Calculated properties

half-Heusler ScNiBi | PET-OMAD-S (machine-learned potential) | bulk modulus: 93 GPa
L21 NbRu2Al | PBEsol | bulk modulus: 250 GPa
face-centered cubic iridium, at 12 GPa | PBEsol | bulk modulus: 449 GPa [expt.: Ir (fcc, Fm-3m): bulk modulus = 360 GPa (300 K, MgO pressure medium, to 35 GPa, XRD compression)]
ordered Si0.125Ge0.875 (P-43m) | PBE | bulk modulus: 62 GPa
zinc-blende InP (F-43m), at 2 GPa | PBEsol | bulk modulus: 76 GPa [expt.: InP (cubic, F-43m) at ambient pressure: bulk modulus = 71 GPa]
O3-sodium cobalt oxide | PET-OMAD-S (machine-learned potential) | bulk modulus: 152 GPa
potassium hydride (KH) (Fm-3m) | PBE | bulk modulus: 14 GPa [expt.: bulk modulus = 15.6 GPa (powder, high-pressure X-ray diffraction)]
lithium thallium germanide LiTlGe (F-43m) | PET-OMAD-S (machine-learned potential) | bulk modulus: 42 GPa
BN (F-43m), at 4 GPa | PBEsol | bulk modulus: 400 GPa [expt.: BN (zinc blende, F-43m) at ambient pressure: bulk modulus = 400 GPa (300 K, adiabatic, derived from elastic constants)]
ordered Sr0.5Ca0.5 (P4/mmm) | PBEsol | bulk modulus: 15 GPa
Ti-Ni compound Ti3Ni2 (P-3m1) | r2SCAN (remark: doubtful) | bulk modulus: 137 GPa
LiAg2Si (Fm-3m) | PBEsol | bulk modulus: 94 GPa
Hf3MoN4 (P-6m2) | r2SCAN | bulk modulus: 288 GPa
beryllium zinc selenide BeZn3Se4 (P-43m) | LDA | bulk modulus: 74 GPa
rutile GeO2 (P42/mnm), +4.5% biaxial strain in the (100) plane | PBEsol | bulk modulus: 186 GPa [expt.: unstrained GeO2 (rutile type, P42/mnm): bulk modulus = 250 GPa]
ordered CsI0.5Cl0.5 (P4/mmm) | PBE | bulk modulus: 17 GPa
MoSTe (F-43m) | PET-OMAD-S (machine-learned potential) | bulk modulus: 63 GPa
Mo-Cu-Al compound MoCu2Al (F-43m) | MACE-MPA-0 (machine-learned potential) | bulk modulus: 162 GPa
cubic BaF2 (Fm-3m) | PBEsol | bulk modulus: 62 GPa [expt.: bulk modulus = 56.82 GPa (298 K, isothermal)]
CsCl-type rubidium iodide | PBEsol | bulk modulus: 14 GPa [expt.: bulk modulus = 10.1 GPa (CsCl structure, high-pressure phase, equation-of-state fit extrapolated to zero pressure, high-pressure X-ray diffraction)]
α-titanium | PET-OMat-S (machine-learned potential) | bulk modulus: 108 GPa [expt.: bulk modulus = 106.4 GPa (300 K)]
potassium scandium oxide KScO2 (R-3m) | LDA | bulk modulus: 120 GPa
CaH2 (Fm-3m) | PBEsol | bulk modulus: 46 GPa
niobium tantalum carbide NbTa2C3 (I4/mmm) | PET-OMat-S (machine-learned potential) | bulk modulus: 304 GPa
B3 aluminum phosphide | PBE | bulk modulus: 83 GPa [expt.: bulk modulus = 95 GPa]
tetragonal cesium superoxide | PET-OMAD-S (machine-learned potential) | bulk modulus: 25 GPa
hexagonal lanthanum oxide (P-3m1) | PET-OMAD-S (machine-learned potential) (remark: doubtful: it relaxed to a cell whose proportions differ from the given one's by over 8%) | bulk modulus: 148 GPa [expt.: bulk modulus = 102 GPa (powder, high-pressure X-ray diffraction)]
hafnium zirconium niobium nitride HfZr2NbN4 (P-6m2) | r2SCAN | bulk modulus: 279 GPa
zinc-blende BeS (F-43m) | PBEsol | bulk modulus: 97 GPa [expt.: bulk modulus = 105 GPa]
vacancy-ordered double perovskite rubidium hexachloroplatinate (Fm-3m) | PET-MAD-S 1.6 (machine-learned potential) | bulk modulus: 13 GPa
2H-silver gallium oxide (P63/mmc) | PBEsol | bulk modulus: 156 GPa [expt.: AgGaO2 (delafossite, R-3m): bulk modulus = 172 GPa (powder, high-pressure X-ray diffraction)]
BAl2PAs2 (P3m1) | PBEsol | bulk modulus: 88 GPa